Calculations on antifluorite Be2Si (ε_biax = -1% in the (001) plane) with RPBE+D3 yield a volume per atom of 11.9 A^3/atom. Calculations on Ga5P2As3 in Cm (+3% uniaxial strain along [100]) with PET-MAD-S 1.6+D3(BJ) (machine-learned potential) yield a volume per atom of 21.8 A^3/atom. With MACE-MPA-0 (machine-learned potential), we obtain for TaMoO4 (tantalum molybdenum oxide) in P21/c, no. 14 (remark: doubtful: it relaxed to a cell whose proportions differ from the given one's by over 8%) a volume per atom of 12.5 A^3/atom. Calculations on NiSnC in F-43m with BLYP yield a volume per atom of 15.8 A^3/atom. Calculations on NaLiCo2O4 (sodium lithium cobalt oxide) in Pmm2, no. 25 (-0.8% axial strain in the [001] direction) with PET-OMAD-S (machine-learned potential) yield a volume per atom of 9.4 A^3/atom. Calculations on In4GaP2As3 in R3m, no. 160 with MACE-MPA-0 (machine-learned potential) yield a volume per atom of 27.4 A^3/atom. With PET-MAD-S 1.6 (machine-learned potential), we obtain for TeSO6 in R-3 a volume per atom of 9.5 A^3/atom. Calculations on WAs (tungsten arsenide) in I41md, no. 109 with DFT (PBEsol) yield a volume per atom of 16.0 A^3/atom. Calculations on Bi2RuFeO6 in C2/m with SevenNet-l3i5 (machine-learned potential) yield a volume per atom of 13.0 A^3/atom. Calculations on Na5H7Se4O18 in P-1, no. 2 (ε_biax = +1.2% in the (010) plane) with PET-OMat-S+D3(BJ) (machine-learned potential) yield a volume per atom of 12.1 A^3/atom. When unstrained Na5H7Se4O18 (P-1) is measured, the volume is 11.94 Å³/atom (diffraction). Calculations on BaSrHfSnO6 in Pmmm (+0.8% uniaxial strain along [010]) with r2SCAN meta-GGA yield a volume per atom of 14.1 A^3/atom. With MACE-MPA-0 (machine-learned potential), we obtain for ZnSiO3 in Imm2 (started as Cm) a volume per atom of 9.2 A^3/atom. Measurements on ZnSiO3 (C2/c) find a volume of 11.05 Å³/atom (diffraction). With SevenNet-0 (machine-learned potential), we obtain for Mg2Zn2TeSe3 in Fmm2, no. 42 (ε_biax = -0.75% in the (001) plane) a volume per atom of 26.6 A^3/atom. With DFT (PBEsol), we obtain for Ga5AlP6 (gallium aluminum phosphide) in R3, no. 146 a volume per atom of 20.2 A^3/atom. Calculations on WMoSSe3 in P3m1, no. 156 (ε_biax = -0.75% in the (0001) plane) with PBE+D3(BJ) yield a volume per atom of 18.9 A^3/atom. Calculations on Ge2ScGaTe5 in R3m, no. 160 with DFT-LDA yield a volume per atom of 26.8 A^3/atom. With PET-OMat-S (machine-learned potential), we obtain for γ-WO3 (ε_biax = +0.8% in the (001) plane) (remark: doubtful) a volume per atom of 14.5 A^3/atom. In experiments on unstrained WO3 (P21/c), the volume is 13.24 Å³/atom (diffraction). With DFT-LDA, we obtain for Sc4Se3Te3 in C2/m, no. 12 a volume per atom of 25.7 A^3/atom. Calculations on Mg2Ni intermetallic in P6222, no. 180 (20 GPa) with DFT (PBEsol) yield a volume per atom of 13.8 A^3/atom. With DFT-LDA, we obtain for NaAg intermetallic in Fd-3m, no. 227 a volume per atom of 19.0 A^3/atom. With PET-OMAD-S (machine-learned potential), we obtain for Sc4YAl2N7 (scandium yttrium aluminum nitride) in R3m, no. 160 (16 GPa) a volume per atom of 10.0 A^3/atom. With PET-MAD-S 1.6+D3(BJ) (machine-learned potential), we obtain for TiSn3S6Se2 in Cm, no. 8 (ε_biax = +2.4% in the (001) plane) a volume per atom of 24.0 A^3/atom. Calculations on Li2CoNiO4 (lithium cobalt nickel oxide) in Imma, no. 74 with PBE+U yield a volume per atom of 8.4 A^3/atom. With DFT (PBE), we obtain for zinc-blende CdTe in F-43m (-1% biaxial strain in the (110) plane) a volume per atom of 36.0 A^3/atom. When unstrained CdTe (F-43m) is measured, the volume is 34.01 Å³/atom (diffraction).